[GFN1-xTB (tight binding)] Pb6CdSTe6 (R3m, #160), (0001) plane strained biaxially by +1.5%: total energy per atom referenced to zero strain = 2.797 meV atom⁻¹, mean in-plane stress σ_∥ (positive = tensile) = 1.037 GPa
[PET-OMat-S+D3(BJ) (machine-learned potential)] ordered Sc0.5Al0.5N (P-4m2, #115), (001) plane strained biaxially by -2%: average volume per atom = 12.1 Å^3/atom
[HLE16] SrHOBr (P63mc, #186): average ε_∞ = 2.482, mean long-wavelength refractive index = 1.575, birefringence (n_e − n_o) = 0.015
[PBEsol] Sr2CuGa3 (P-6m2, #187): average volume per atom = 23.9 Å^3/atom
[HSE06] NiAs-type magnesium telluride (P63/mmc, #194): computed electronic band gap = 1.47 eV [experimental value: MgTe (F-43m): band gap = 3.67 eV (2 K)]
[HSE06] CoNiSi2 (Pmc21, #26): N(E) within ~0.2 eV of E_F = 0.159 states/eV per atom
[r2SCAN+rVV10] Ge4TeSSe6 (P3m1, #156): computed electronic band gap = 0.00 eV
[PBEsol] BeCd3S4 (P-43m, #215) (remark: without LO-TO splitting): maximum zone-center phonon frequency (no LO-TO splitting) = 475 cm^-1
[r²SCAN] Ga2Sb4N3As3 (Pmm2, #25) (remark: doubtful: a label or description may not fit the structure that was computed): lattice parameter a = 3.632 Å, unit-cell parameter b = 4.855 Å
[r2SCAN+rVV10] TlGaSSe (C2/m, #12), -3% strain applied along the [100] axis: computed electronic band gap = 0.48 eV
[HSE06+D3] Be4Br6ICl (P1, #1): average volume per atom = 29.5 Å^3/atom
[PET-OMat-S (machine-learned potential)] Cr2FeAl (Pmmm), +1.2% biaxial strain in the (001) plane: average volume per atom = 12.3 Å^3/atom